DFT results

Within MACE-MPA-0 (machine-learned potential), ZnTi in #166 is found to have a ΔEf of -0.02 eV atom⁻¹. Ta2Si3Ge in #38 was studied in AM05, where its V/N equals 14.7 Å3/atom. Within DFT (PBEsol), Co3LaB4O12 in #155 ((0001) biaxial strain, ε = +2%) is found to have a lattice parameter a of 9.530 Å, a lattice parameter c of 7.158 Å, a mass density of 4.875 g/cm3, an average nearest-neighbor distance ⟨dNN⟩ of 1.512 Å, a distance from boron to the closest atom in its first coordination shell of 1.369 Å and a longest B–X distance (X = first-shell neighbor) of 1.417 Å. Within DFT-LDA, Zr3Se5Te in #156 (remark: doubtful) is found to have a N(E) within ~0.2 eV of EF of 0.135 states/eV per atom. Nb2BiKO6 in #38 was studied in DFT (PBEsol), where its V/N equals 13.2 Å3/atom. Within DFT (PBEsol), SnSi6Ge7 in R3 (-0.8% biaxial strain in the (0001) plane) is found to have a V/N of 22.0 Å3/atom. Within PET-OMAD-S (machine-learned potential), orthorhombic BTO is found to have a V/N of 12.8 Å3/atom. In the lab, BaTiO3 (Amm2) shows a volume of 12.85 Å³/atom (diffraction). Within SCAN, SiC in P3m1 (remark: doubtful: it includes the strain energy of another functional's geometry) is found to have a ΔEf of 0.59 eV atom⁻¹. Measurements on SiC (phase not stated) find a formation enthalpy of -65.3 kJ/mol (298 K). rock-salt boron nitride was studied in DFT (PBEsol), where its calculated bandgap equals 1.28 eV. Experiment gives BN (phase not stated) a band gap of 6.4 eV (300 K, indirect). An atomically thin sheet of ReMoS2Se2 was studied in WC, where its N(E) within ~0.2 eV of EF equals 0.514 states/eV per atom. Within DFT (PBEsol), CoAgAl2 in P4/mmm (-1.2% biaxial strain in the (001) plane) is found to have a lattice parameter a of 2.820 Å, a lattice parameter c of 6.817 Å, a mass density of 6.761 g/cm3, an average nearest-neighbor distance ⟨dNN⟩ of 2.537 Å, a distance from silver to the closest atom in its first coordination shell of 2.820 Å and a longest Ag–X distance (X = first-shell neighbor) of 2.824 Å. Within DFT (PBEsol), Cd3ZnTe2Se2 in Pm is found to have an electron effective mass of 0.05 m_0. Within DFT (PBE), zinc-blende ZnS in F-43m is found to have a V/N of 20.2 Å3/atom. In the lab, ZnS (F-43m) shows a volume of 20.51 Å³/atom (diffraction). Within rigid-ion Morse (force field), SnSi3O8 in #5 is found to have a frequency of the lowest Γ-point optical mode (negative values denote imaginary frequencies) of 87.42 1/cm. Within DFT (PBE), FePt2Cu in Pmmm (+2% uniaxial strain along [010], other dimensions held) is found to have a N(E) within ~0.4 eV of EF of 0.683 states/eV per atom and a largest local magnetic moment (spin contribution) of 3.201 μ_B. Within DFT (PBEsol), ZrSiC2 in #156 (P3m1 chemical order, 38% hetero-pairs) (remark: doubtful: the gap is so narrow that the bands may be crossed or inverted) is found to have a calculated bandgap of 0.09 eV. Within DFT (PBE), cubic antiperovskite lithium oxychloride ((111) biaxial strain, ε = +0.75%) is found to have an E_strain of 0.557 meV per atom and a mean in-plane stress σ∥ (positive = tensile) of 0.970 GPa. Al2NiNb in #119 was studied in DFT (PBE), where its lattice parameter a equals 3.804 Å, its lattice parameter c equals 8.200 Å, its mass density equals 5.754 g/cm3, its average nearest-neighbor distance ⟨dNN⟩ equals 2.690 Å, its distance from nickel to the closest atom in its first coordination shell equals 2.690 Å and its longest Ni–X distance (X = first-shell neighbor) equals 2.796 Å. FeV7O12F4 in #38 was studied in PBE+U, where its lattice parameter a equals 12.13 Å, its b-axis length equals 6.380 Å and its lattice parameter c equals 6.874 Å. Within SevenNet-l3i5 (machine-learned potential), NiFe2B in #82 (+1.5% (001) biaxial strain, out-of-plane dimension fixed) is found to have an E_strain of 4.323 meV per atom and a mean in-plane stress σ∥ (positive = tensile) of 4.822 GPa. Within DFT (PBEsol), Na5Cl4Br in #166 (+2.4% (0001) biaxial strain, out-of-plane dimension fixed) is found to have a reciprocal of the direction-averaged inverse hole effective mass of 1.281 m_0, an E_strain of 3.256 meV per atom and a mean in-plane stress σ∥ (positive = tensile) of 1.257 GPa. GeSi2O6 in #21 was studied in DFT (PBEsol), where its electron effective mass equals 0.54 m_0. Within MACE-MPA-0 (machine-learned potential), Na2SO in #157 is found to have a frequency of the lowest Γ-point optical mode (negative values denote imaginary frequencies) of 47.45 1/cm. AgNaO in #216 was studied in PET-MAD-S 1.6 (machine-learned potential), where its V/N equals 14.7 Å3/atom. In the lab, AgNaO (I-4m2) shows a volume of 17.37 Å³/atom (diffraction). YKS2 in #166 was studied in DFT (PBEsol), where its frequency of the lowest Γ-point optical mode (negative values denote imaginary frequencies) equals 106.7 1/cm, its ε∞ (isotropic average) equals 5.012, its direction-averaged n(0) equals 2.239 and its optical birefringence (extraordinary minus ordinary) equals -0.298. Within DFT (PBE), Au2Mn in #139 is found to have a lattice parameter a of 3.400 Å, a lattice parameter c of 8.760 Å, a mass density of 14.72 g/cm3, an average nearest-neighbor distance ⟨dNN⟩ of 2.785 Å, a distance from manganese to the closest atom in its first coordination shell of 2.785 Å and a longest Mn–X distance (X = first-shell neighbor) of 2.974 Å. In experiments on Au2Mn (I4/mmm), a = 3.363 Å (293 K, X-ray diffraction) and the density is 15.33 g/cm³ (body-centred tetragonal, powder, Debye-Scherrer X-ray diffraction). Within B3LYP, SnHf2SiO8 in #119 is found to have a calculated bandgap of 5.62 eV. Within DFT (PBEsol), tetragonal yttrium phosphate is found to have a V/N of 11.9 Å3/atom. Experimentally, it has a volume of 11.90 Å³/atom (diffraction). Within DFT (PBEsol), HfMoPt8 in P-1 is found to have a N(E) within ~0.2 eV of EF of 1.034 states/eV per atom. AsAl2B3N6 in #38 was studied in DFT-LDA, where its N(E) within ~0.4 eV of EF equals 0.286 states/eV per atom. B2 TiPt in Pm-3m (at 9 GPa) was studied in DFT (PBEsol), where its lattice parameter a equals 3.097 Å, its mass density equals 13.58 g/cm3, its average nearest-neighbor distance ⟨dNN⟩ equals 2.682 Å, its distance from platinum to the closest atom in its first coordination shell equals 2.682 Å, its longest Pt–X distance (X = first-shell neighbor) equals 2.682 Å and its volumetric change equals -3.942 %. In experiments on TiPt (B2, Pm-3m) at ambient pressure, a = 3.192 Å. Within DFT (r2SCAN), Ni6PtFe in #123 is found to have a net magnetization of 0.96 μB/atom.